Simulation summary

With PET-OMat-S (machine-learned potential), we obtain for PtTi$_{4}$Al$_{5}$ (P4/m) a volume per atom of 16.0 Å³ per atom.
With DFT (LDA), we obtain for HgPbSe (P3m1) a volume per atom of 26.1 Å³ per atom.
Calculations on ScVTa$_{2}$O$_{8}$ (P2) (-1.5% biaxial strain parallel to (001)) with DFT-PBEsol yield a volume per atom of 11.0 Å³ per atom.
With DFT-PBEsol, we obtain for AlB4Sb5 (Imm2) a volume per atom of 19.9 Å³ per atom.
Calculations on BaMgAu (P4/nmm) with mBEEF yield a volume per atom of 32.2 Å³ per atom.
Calculations on In$_{2}$ZrSe$_{3}$ (P2$_{1}$/m) (-2.4% biaxial strain parallel to (010)) with r²SCAN+rVV10 yield a volume per atom of 26.1 Å³ per atom.
Calculations on AuAgIn2 (P3m1) with DFT-r2SCAN yield a volume per atom of 21.6 Å³ per atom.
Calculations on Sn$_{2}$TiS$_{2}$Se$_{4}$ (P-3m1) with r²SCAN+rVV10 yield a volume per atom of 24.1 Å³ per atom.
Calculations on TiCo$_{7}$ (P-6m2) (-0.75% biaxial strain parallel to (0001)) with SevenNet-0 (machine-learned potential) yield a volume per atom of 11.1 Å³ per atom.
With SevenNet-0 (machine-learned potential), we obtain for alpha-TeO2 (P41212) (-1% uniaxial strain along [001]) a volume per atom of 15.7 Å³ per atom. As measured, unstrained TeO2 (P41212) has a volume of 14.66 Å³/atom (diffraction).
With MACE-MPA-0 (machine-learned potential), we obtain for HfVMo$_{2}$N$_{2}$ (Amm2) a volume per atom of 12.7 Å³ per atom.
Calculations on C8H9NSe (P-1) (+1.5% biaxial strain in the (001) plane) with rVV10 yield a volume per atom of 10.3 Å³ per atom.
With PET-MAD-S 1.6 (machine-learned potential), we obtain for Zr$_{6}$GeSb$_{2}$ (P-62m) (P-62m-ordered, unlike-pair fraction 42%) a volume per atom of 22.1 Å³ per atom.
With DFT-r2SCAN, we obtain for Zr4SnC2Se (P-6m2) a volume per atom of 17.3 Å³ per atom.
Calculations on ZrHf$_{2}$Al$_{4}$ (I4/mmm) with DFT-PBEsol yield a volume per atom of 18.7 Å³ per atom.
Calculations on HfTiGa4Al6 (I-42m) with r²SCAN+D3(BJ)-ATM yield a volume per atom of 17.0 Å³ per atom.